{"formula": "orthorhombic Nb3Al5", "sg": "Fmm2", "xc": "HSEsol", "calculated energy band gap [eV]": 0.00}
{"formula": "orthorhombic Sr2GeSe4", "sg": "Ama2", "case": "-2.25% biaxial strain in the (001) plane", "xc": "r2SCAN", "maximum distance from Se to its first-shell neighbors [Å]": 2.375, "strain perpendicular to the (001) plane [%]": 1.622}
{"formula": "Sc2Se3", "sg": "Immm", "xc": "r2SCAN", "remark": "without LO-TO splitting", "ω_max(Γ) [cm^-1]": 280}
{"formula": "trigonal H2P2ZrO6", "sg": "P-3m1", "xc": "HSE06+BSE", "lowest direct exciton binding energy [eV]": 1.161, "lowest bright exciton energy [eV]": 5.509, "n at 589 nm including e–h interaction": 1.806}
{"formula": "cubic Rh2CuGe", "sg": "Fm-3m", "xc": "r2SCAN", "remark": "without LO-TO splitting", "ω_max(Γ) [cm^-1]": 229}
{"formula": "Cu2TiF6", "sg": "P-31m", "xc": "r²SCANh", "calculated energy band gap [eV]": 1.57}
{"formula": "hexagonal BaSi2", "sg": "P6/mmm", "case": "-0.5% uniaxial strain along [11-20]", "xc": "MACE-MPA-0 (machine-learned potential)", "V/N [Å³ per atom]": 25.6, "experiment": "unstrained BaSi2 (P6/mmm): volume 26.87 Å³/atom (diffraction)"}
{"formula": "monoclinic HfMoS4", "sg": "C2/c", "xc": "rVV10", "softest optical mode frequency at q = 0 (negative if unstable) [cm^-1]": -126.7}